DFT results

At the r2SCAN+D3(BJ) level, trigonal WReS$_3$Te in P3m1, trigonal (shear strain of +1.12% between the [0001] and [1-100] directions) shows an electronic density of states near the Fermi level (within about 0.2 eV) of 0.382 states/eV per atom, a strain energy of 0.107 meV per atom and a τ of 0.158 GPa.
According to r2SCAN meta-GGA, monoclinic Si$_6$GeCSn$_4$ in C2, monoclinic has a cell volume per atom of 22.7 Å³/atom.
At the DFT (PBEsol) level, cubic MgY$_3$O in Pm-3m, cubic shows a bulk modulus K of 73 GPa.
According to PET-OMAD-S (machine-learned potential), tetragonal ordered Hf$_{0.5}$Zr$_{0.5}$Zn in P4/mmm, tetragonal has a bulk modulus K of 115 GPa.
According to GLLB-SC, tetragonal BeZn$_2$CdS$_4$ in P-42m, tetragonal (in the unit cell of BeZn$_2$CdSe$_4$) has a computed bandgap energy of 3.04 eV.
According to SOGGA, tetragonal PtPd in I4$_1$/amd, tetragonal has a cell volume per atom of 14.5 Å³/atom.
According to r2SCAN meta-GGA, trigonal sodium tellurate(IV) in P321, trigonal has an average electron effective mass of 1.07 mₑ.
Experiment gives Br (Cmce) at ambient pressure a volume of 33.99 Å³/atom (250 K, diffraction). At the vdW-DF3-opt2 level, orthorhombic elemental bromine in Fmmm, orthorhombic (P = 2 GPa) shows a cell volume per atom of 28.7 Å³/atom.
According to r2SCAN meta-GGA, Ga4PAs2Sb in P-42m has an average electron effective mass of 0.06 mₑ.
According to PET-OMAD-S (machine-learned potential), trigonal ordered Al$_{0.125}$In$_{0.75}$Ga$_{0.125}$N in P3m1, trigonal has a C44 of 47.10 GPa, a ν$_{VRH}$ of 0.326, an empirically estimated Vickers hardness of 8.338 GPa, a longitudinal sound velocity v$_l$ (polycrystalline) of 5.745 km s⁻¹, an isotropic aggregate V$_S$ of 2.918 km s⁻¹ and a Θ$_D$ (elastic) of 400.5 K.
At the PET-OMat-S (machine-learned potential) level, Sb3Al2N5 in I-4m2 (on the lattice of In3Al2N5) (remark: without LO-TO splitting) shows a maximum zone-center phonon frequency (no LO-TO splitting) of 747 cm-1.
At the HSE06 hybrid DFT level, monoclinic Ca$_4$SOF$_4$ in C2/m, monoclinic shows a computed bandgap energy of 5.48 eV.
According to r2SCAN meta-GGA, Ca4H6BrCl in C2/m (remark: doubtful) has an average electron effective mass of 0.60 mₑ.
According to r2SCAN meta-GGA, ZrPdCu4 in F-43m has a volumetric mass density of 9.286 g/cc, a nearest-neighbor distance averaged over all atoms of 2.557 Å, a lattice constant a of 6.862 Å and an average nearest-neighbor distance at the 16-coordinate Pd site of 2.876 Å.
According to PBEsol+DMFT, monoclinic Au$_3$Al$_2$RhS$_6$ in C2/m, monoclinic has a maximum long-time d-shell magnetic moment in the paramagnetic phase of 0.016 μ_B and a largest instantaneous d-shell moment m$_{inst}$ of 1.156 μ_B.
Experiment gives AgInTe2 (I-42d) a volume of 33.02 Å³/atom (diffraction). At the r2SCAN meta-GGA level, rhombohedral silver indium ditelluride in R-3m, rhombohedral shows a cell volume per atom of 27.2 Å³/atom.
According to PBEsol+DMFT, tetragonal LuScTi$_4$Co$_6$ in I4/mmm, tetragonal (P = 5 GPa) has a computed bandgap energy of 0.00 eV.
Measurements on NaBF4 (Cmcm) find a volume of 12.11 Å³/atom (diffraction). At the DFT (PBEsol) level, ferruccite (sodium borofluoride) in Cmcm, orthorhombic shows a cell volume per atom of 12.2 Å³/atom.
At the HSE06+D3(BJ) level, 1T-TaS2 in P-3m1 (+3.6% uniaxial strain along [11-20], other dimensions held) shows an electronic density of states near the Fermi level (within about 0.2 eV) of 0.449 states/eV per atom, an average Fermi velocity of 6.010 10⁵ m/s, a strain energy of 14.33 meV per atom and a σ$_{uniaxial}$ (tensile > 0) of 6.652 GPa.
According to DFT (PBEsol), monoclinic In$_4$GaAlNP$_5$ in Cm, monoclinic (remark: doubtful: the cell and its end members may not have kept one structure) has a ΔH$_{mix}$ relative to In$_5$AlNP$_5$ (Cm) and Ga$_5$AlNP$_5$ (Cm) of 51.20 meV per atom.
According to PET-OMAD-S (machine-learned potential), orthorhombic distrontium copper trioxide in Immm, orthorhombic (+2% biaxial (010) strain at constant perpendicular cell length) has a lowest optical phonon frequency at Γ (imaginary shown as negative) of 110.0 cm-1.
Experiment gives Ba (Im-3m) a shear modulus of 4.8 GPa. Experiment gives Ba (bcc, Im-3m) a Young's modulus of 12.8 GPa. At the DFT (PBEsol) level, hexagonal close-packed elemental barium (relaxed from Cmcm) shows an electronic density of states near the Fermi level (within about 0.2 eV) of 1.549 states/eV per atom, a Hill-averaged shear modulus G$_H$ of 4.15 GPa, a Hill Young's modulus E$_H$ of 10.70 GPa and a total energy with respect to the body-centered cubic phase of 13.48 meV per atom.
At the BEEF-vdW level, tetragonal Pd$_5$Zn$_2$Cu in I4/mmm, tetragonal (in the unit cell of Pd$_5$Au$_2$Cu) (remark: doubtful) shows an electronic density of states near the Fermi level (within about 0.2 eV) of 0.756 states/eV per atom.
According to DFT (PBEsol), Rb2NaGaI4 in P2/m has an enthalpy of formation of -1.27 eV atom⁻¹.